Simulation summary

When Hf(Mg) in MgCu2SiS4 (space group Pmn2_1) (1-in-4 replacement) is calculated with DD-r²SCANH, the calculated widest gap near the Fermi level is 2.103 eV and the calculated gap between filled and empty levels is 1.118 eV. Experiment gives undoped MgCu2SiS4 (Pmn21) a band gap of 3.2 eV (powder, UV/Vis/NIR diffuse reflectance).
When BeZnSe2 (space group Pmc2_1) is calculated with HSE06, the calculated widest gap near the Fermi level is 3.415 eV and the calculated gap between filled and empty levels is 3.415 eV.
When P substituting for C (next to 1 H) in ZnC4H2O4 (space group C2/c) (1 in 16) is calculated with DD-r²SCANH (remark: doubtful), the calculated widest gap near the Fermi level is 4.705 eV.
We ran HSE06 on Pd substituting for V in scheelite-type ScVO4 (space group I41/a) (1 in 4) and found that its calculated widest gap near the Fermi level is 1.556 eV, its calculated gap between filled and empty levels is 0.880 eV, its net spin moment of the cell is 1 μB and its largest spin moment on one atom is 0.294 μB. In experiments on undoped ScVO4 (I41/amd), the optical gap is 3.49 eV (77 K, lowest band of the luminescence excitation spectrum).
We ran GW (G0W0@r²SCAN) on Ga(i)^0 in CsGaS3 (space group P2_1/c) (cell size N_atoms = 40) (remark: doubtful) and found that its calculated widest gap near the Fermi level is 1.859 eV. In the lab, CsGaS3 (P21/c) shows an optical gap of 2.78 eV (at an unstated temperature, by diffuse reflectance spectroscopy, on a powder).
When Se(Te) (next to 3 Sc) in BaScCuTe3 (space group P2_1/m) (1-in-18 replacement) is calculated with HISS, the calculated widest gap near the Fermi level is 1.079 eV and the calculated gap between filled and empty levels is 1.079 eV.
When P(N) (site 3 of 7) in ScGa3Al3N7 (space group Cm) (1-in-21 replacement) is calculated with HSE06, the calculated widest gap near the Fermi level is 3.441 eV and the calculated gap between filled and empty levels is 3.441 eV.
We ran r2SCAN on K(Cs) in Cs2ThCl6 (space group Fm-3m) (1-in-8 replacement) and found that its calculated widest gap near the Fermi level is 5.318 eV and its calculated gap between filled and empty levels is 5.318 eV.
We ran r²SCANh on a neutral Br vacancy in BrCl (space group Cmcm) (32-atom cell) and found that its calculated widest gap near the Fermi level is 2.267 eV, its net spin moment of the cell is 1 μB and its largest spin moment on one atom is 0.101 μB.
We ran RS-DDH on AgInSe2O8 (space group C2/m) and found that its calculated widest gap near the Fermi level is 4.498 eV and its calculated gap between filled and empty levels is 4.498 eV.
We ran TM on Co(Ge) in monoclinic indium germanate (1-in-8 replacement) and found that its calculated widest gap near the Fermi level is 0.872 eV and its calculated gap between filled and empty levels is 0.872 eV. Experiment gives undoped In2Ge2O7 (C2/m) a band gap of 4.43 eV.
When Cr(Sn) in chalcopyrite zinc tin phosphide (space group I-42d) (1-in-8 replacement) is calculated with HSE06, the calculated widest gap near the Fermi level is 0.720 eV, the calculated gap between filled and empty levels is 0.720 eV, the net spin moment of the cell is 2 μB and the largest spin moment on one atom is 2.758 μB. When undoped ZnSnP2 (I-42d) is measured, the band gap is 1.62 eV.
We ran rVV10 on Mo substituting for Si in CuSiO3 (space group Pmma) (1 in 8) (remark: not the ground state) and found that its calculated widest gap near the Fermi level is 0.325 eV and its calculated gap between filled and empty levels is 0.000 eV. When undoped CuSiO3 (dehydrated dioptase, R-3) is measured, the band gap is 3.52 eV (powder, 300 K, UV-VIS reflectance).
We ran LDA on Cl(O) in Ca3BSbO3 (space group P6_3/mmc) (1-in-18 replacement) and found that its calculated widest gap near the Fermi level is 2.095 eV and its calculated gap between filled and empty levels is 0.000 eV.
When As substituting for O (site 2 of 3) in Ca3MgO4 (space group Pmmm) (1 in 16) is calculated with HSE06, the calculated widest gap near the Fermi level is 2.172 eV, the calculated gap between filled and empty levels is 1.219 eV, the net spin moment of the cell is 1 μB and the largest spin moment on one atom is 0.478 μB.
When Mg substituting for Bi in tetragonal zircon BiVO4 (space group I41/amd) (1 in 6) is calculated with HSE06, the calculated widest gap near the Fermi level is 3.216 eV and the calculated gap between filled and empty levels is 0.000 eV.
We ran HSE06 on Cu(Ti) in karrooite (magnesium dititanate) (with 25% copper) and found that its calculated widest gap near the Fermi level is 2.107 eV and its calculated gap between filled and empty levels is 0.000 eV. In the lab, undoped MgTi2O5 (pseudobrookite, Cmcm) shows a band gap of 3.4 eV.
We ran HISS on KFeTi2O6 (space group C2/c) (remark: not the ground state) and found that its calculated widest gap near the Fermi level is 4.751 eV, its calculated gap between filled and empty levels is 4.751 eV and its largest spin moment on one atom is 4.025 μB.
We ran B1WC on Cl(S) (site 2 of 4) in MnSb2S4 (space group P-1) (1-in-16 replacement) (remark: not the ground state; doubtful: the moment doesn't fit the electron count, so bands are partly filled on this k-mesh) and found that its calculated widest gap near the Fermi level is 1.102 eV, its calculated gap between filled and empty levels is 0.000 eV, its net spin moment of the cell is 20 μB and its largest spin moment on one atom is 4.433 μB. Experimentally, undoped MnSb2S4 (phase not stated) has a band gap of 1.0 eV (600 to 750 K, thermal gap, electrical conductivity).
When P(O) (site 2 of 3) in Cd3ZnO4 (space group Pmn2_1) (1-in-16 replacement) is calculated with LC-ωPBE, the calculated widest gap near the Fermi level is 5.789 eV, the calculated gap between filled and empty levels is 5.789 eV, the net spin moment of the cell is 1 μB and the largest spin moment on one atom is 0.407 μB. In the lab, undoped Cd3ZnO4 (alloy, Fm-3m) shows an optical gap of 2.8 eV.
When Nb(Mo) in Na3MoCl6 (sodium hexachloromolybdate(III)) (space group P-31c) (1-in-4 replacement) is calculated with r2SCAN (remark: doubtful: the run may have ended in a false, metastable or unconverged electronic or spin state), the calculated widest gap near the Fermi level is 1.321 eV and the calculated gap between filled and empty levels is 0.000 eV.
We ran DD-r²SCANH on Zr(V) in Ba3V2O8 (barium orthovanadate) (space group R-3m) (1-in-4 replacement) (remark: doubtful) and found that its calculated widest gap near the Fermi level is 3.084 eV. Measurements on undoped Ba3V2O8 (R-3m) find a band gap of 3.57 eV (powder, UV-vis diffuse reflectance).
When As(In)^0 (next to 3 As and 1 P) in In3P2As (space group P6_3mc) (cell size N_atoms = 36) is calculated with HSE06, the calculated widest gap near the Fermi level is 0.541 eV, the calculated gap between filled and empty levels is 0.541 eV, the net spin moment of the cell is 0.000 μB and the largest spin moment on one atom is 0.000 μB.
When Pb8Se3Te5 (space group Pmm2) is calculated with r2SCAN, the calculated widest gap near the Fermi level is 0.705 eV and the calculated gap between filled and empty levels is 0.705 eV.
We ran LDA on Se(i)^0 in In5Ga3Se7S (space group P1) (cell size N_atoms = 32) and found that its calculated widest gap near the Fermi level is 0.368 eV and its calculated gap between filled and empty levels is 0.368 eV.
When wolframite-type ScNbO4 (space group P2/c) is calculated with HSE06, the calculated widest gap near the Fermi level is 5.146 eV and the calculated gap between filled and empty levels is 5.146 eV. In the lab, it shows an optical gap of 4.8 eV (from a fit with excitons, not a Tauc plot, at room temperature, by diffuse reflectance, on a powder).
When Li(Ge) in Ca4GeSe5 (space group I4) (1-in-4 replacement) is calculated with PBEsol, the calculated widest gap near the Fermi level is 1.843 eV and the calculated gap between filled and empty levels is 0.000 eV.
We ran HSE06 on In(Mg) in double perovskite MgLa2GeO6 (1-in-4 replacement) and found that its calculated widest gap near the Fermi level is 5.177 eV and its calculated gap between filled and empty levels is 0.000 eV.
We ran DD-RSH-CAM on MgNbOsGa (space group F-43m) and found that its calculated widest gap near the Fermi level is 0.727 eV and its calculated gap between filled and empty levels is 0.727 eV.
When Ag(V) (4-fold site) in beta-vanadium(V) oxide (space group P2_1/m) (1-in-8 replacement) is calculated with HISS, the calculated widest gap near the Fermi level is 2.758 eV and the calculated gap between filled and empty levels is 2.758 eV. Measurements on V2O5 (phase not stated) find an optical gap of 2.2 eV (undoped).
When Te substituting for Ta in β-TaNO (space group P21/c) (6.25% Te) is calculated with mTASK, the calculated widest gap near the Fermi level is 1.565 eV and the calculated gap between filled and empty levels is 0.000 eV. Experiment gives undoped TaNO (P21/c) a band gap of 2.5 eV (approximate value).
When Sb substituting for Mg (site 1 of 2) in MgS2O7 (space group P-1) (16.7% Sb) is calculated with PBEsol, the calculated widest gap near the Fermi level is 2.900 eV and the calculated gap between filled and empty levels is 1.000 eV.